Computed values

## AgCd2InS4 (Cmmm)
r2SCAN+rVV10 results
magnetic moment: 0.00 μB per atom

## Ca2La3Ge5 (C2221)
r2SCAN results
formation energy: -0.87 eV per atom

## lead scandium fluoride (PbScF₇) (P1̄)
r2SCAN results
mean voltage with Li down to 1.5 V: 3.78 V
capacity for Li down to 1.5 V: 278 mAh/g
change of volume with Li down to 1.5 V: 13 %

## niobium tungsten sulfide (NbWS₅) (Pm)
r2SCAN+rVV10 results
density: 5.43 g/cm³
energy above competing phases: 35 meV/atom
cohesive energy: 5.28 eV/atom
states at Fermi level: 0.11 per eV per atom

## intermetallic YCuZn₄ (P6̄m2)
r2SCAN results
density: 7.13 g/cm³
energy above competing phases: -5 meV/atom
cohesive energy: 2.67 eV/atom
states at Fermi level: 0.34 per eV per atom

## bismuth indium oxide (BiInO₃) (C2/c), (111) slab
r2SCAN results
ionization energy: 5.77 eV

## cesium thallium iron oxide (CsTl₂Fe₃O₆) (P321)
r2SCAN+rVV10 results
largest atomic moment: 3.49 μB
magnetisation: 0.00 T
lead of parallel spins over the best other order: -468 meV per magnetic atom

## barium yttrium gallium telluride (BaYGaTe₄) (Pnma)
r2SCAN results
formation energy: -1.31 eV per atom

## Zr₅C₄Sb (P6₃/mmc)
r2SCAN results
density: 6.93 g/cm³
energy above competing phases: 20 meV/atom
cohesive energy: 7.10 eV/atom
states at Fermi level: 0.20 per eV per atom

## Li2Ag5F12 (P-1)
r2SCAN results
bulk modulus: 44 GPa

## indium niobium oxide (In₂NbO₅) (Pc)
r2SCAN results
formation energy: -2.23 eV per atom

## niobium manganese boride (Nb₂MnB₂) (P4/mbm)
PBEsol results
shear modulus: 191 GPa
Young's modulus: 466 GPa

## Hf2TiO5 (P1)
r2SCAN+U results
density: 8.18 g/cm³

## α-Fe₂O₃ (R3̄c)
r2SCAN results
formation energy: -1.69 eV per atom
experiment: formation enthalpy = -822 kJ/mol (hematite)

## indium chromium oxide (InCrO₃) (R3c)
r2SCAN results
largest atomic moment: 2.42 μB
magnetisation: 0.00 T
lead of parallel spins over the best other order: -1 meV per magnetic atom
experiment: InCrO3 (Pnma): ordered moment = 2.5 μB (for Cr, at 1.5 K, by neutron diffraction, on a polycrystal)

## yttrium iron ruthenium carbide (Y₂FeRuC₂) (Pmmm), double counting: fixed, bands: r2scan, kelvin: 600
r2SCAN+DMFT at 600 K with a fixed double counting results
magnetic ions' share of the states at the poorer edge of the gap by DMFT, taken as 0 if there is no gap or a wide band sets it: 0.00 %

## CuMoTe₂S₆ (P1)
r2SCAN+rVV10 results
density: 4.16 g/cm³
energy above competing phases: 48 meV/atom
cohesive energy: 3.67 eV/atom
states at Fermi level: 0.15 per eV per atom

## zinc iron oxide (ZnFeO₂) (P4̄m2)
r2SCAN+U results
largest atomic moment: 3.30 μB
magnetisation: 0.00 T
lead of parallel spins over the best other order: -96 meV per magnetic atom

## intermetallic Zr₂CrAg (P4mm)
r2SCAN results
remark: the magnetic order is undecided
largest atomic moment: 2.63 μB
magnetisation: 0.06 T
size of the spin polarisation at Fermi level: 11 %

## barium samarium manganese antimonide (BaSm₂Mn₂Sb₄) (I4̄2d)
a test of r2SCAN's magnetic order (no splitting calculated) results
mean altermagnetic splitting in HSE06: 0.000 eV

## rutile FeF₂
r2SCAN+U results
magnetic moment: 0.00 μB per atom
experiment: FeF2 (amorphous): saturation moment per atom = 1.3 μB (film, approximate; saturated at high field, below 21 K, magnetization)

## SrFe2SiO5 (P21/m)
r2SCAN+U results
formation energy: -2.45 eV per atom

## gallium hafnium oxide (Ga₂HfO₅) (P6₃/mmc)
r2SCAN results
volume: 11.7 Å³ per atom

## cesium lanthanum iron oxide (CsLaFe₁₂O₂₀) (F23)
r2SCAN+U results
theoretical band gap: 2.90 eV